DFT results

NaRhP (P4/nmm)
functional: r2SCAN+rVV10
energy of formation: -0.7 eV/atom

RbCrCl3 (P4/mbm)
functional: r2SCAN+U+rVV10 fit to orders
magnon bandwidth by the fit to orders: 96 meV
Curie-Weiss temperature by the fit to orders: 370 K
spin-wave stiffness by the fit to orders: 171 meV Å²

Zr3Ru3SiAs2 (P-62m)
functional: r2SCAN
energy of formation: -1.0 eV/atom

CsLaCdTe3 (Cmcm)
functional: r2SCAN+rVV10
density: 5.40 g/cm³
energy above competing phases: -20 meV/atom
cohesive energy: 3.68 eV/atom
experiment: density = 5.404 g/cm³ (orthorhombic, calculated from X-ray cell)

KCuThSe3 (Cmcm)
functional: rev-vdW-DF2
net moment: 0.0 μB/atom

Hg3Au2S4 (P-42c)
functional: r2SCAN+rVV10
net moment: 0.0 μB/atom

V2Ru3Ge2 (R3m)
functional: PBE
calculated band gap: 0.0 eV

BaSb2 (P21/m)
functional: r2SCAN+rVV10
volume: 35 Å³/atom
experiment: volume = 35.13 Å³/atom (diffraction)

Rb2NbCl6 (I4/mmm)
functional: r2SCAN+rVV10
energy of formation: -2.0 eV/atom
experiment: Rb2NbCl6 (Fm-3m): formation enthalpy = -1619 kJ/mol, or -1.864 eV/atom

TiCl3 (titanium(III) chloride) (Pm-3m)
functional: rev-vdW-DF2
calculated band gap: 0.0 eV

RbLa2F7 (P-1)
functional: PBE
net moment: 0.0 μB/atom

tetragonal potassium azide
functional: r2SCAN+rVV10
energy of formation: -0.2 eV/atom
experiment: formation enthalpy = -1.7 kJ/mol (298 K, tabulated standard enthalpy of formation)

CaMg7Te16O40 (P222)
functional: HSEsol
calculated least direct gap: 4.61 eV
calculated band gap with spin-orbit coupling: 4.56 eV
density: 5.12 g/cm³
energy above competing phases: 8 meV/atom

caesium bismuth bromide perovskite
functional: HSE06
calculated least direct gap: 3.23 eV
experiment: optical gap = 2.58 eV (layered vacancy-ordered triple perovskite, powder, 300 K, diffuse reflectance)

SiH3Cl (Cmc21)
functional: r2SCAN+D4
energy of formation: -0.4 eV/atom

RhOBr (Pmmn)
functional: HSE06
calculated band gap: 1.4 eV

CuSe2O5 (copper(II) diselenite) (C2/c)
functional: r2SCAN+rVV10
volume: 15 Å³/atom
experiment: volume = 13.97 Å³/atom (292 K, diffraction)

Li3AgGe (P21/m)
functional: the learned potential PET-MAD, at its own relaxed structure and not DFT's
volume, as a learned potential alone relaxes it: 15.59 Å³ per atom
formation energy, as a learned potential alone relaxes it: -0.260 eV per atom
energy above rivals, as a learned potential alone relaxes it: 63 meV per atom

TaMoO4 (P2/c)
functional: r2SCAN
energy of formation: -2.6 eV/atom

Na2NiP2O7 (P-1)
functional: r2SCAN
volume: 11 Å³/atom

orthorhombic yttrium monoaluminate
functional: PBE
shear modulus: 112 GPa
Young's modulus: 280 GPa

InSnTe (R-3m)
functional: r2SCAN+rVV10
volume: 36 Å³/atom

Tl4HgTe3 (Iba2)
functional: r2SCAN+rVV10
density: 8.94 g/cm³
energy above competing phases: 4 meV/atom
cohesive energy: 2.50 eV/atom

zinc-blende cadmium(II) sulfide
functional: r2SCANh
calculated band gap: 2.1 eV
experiment: band gap = 2.42 eV (sphalerite, 298 K)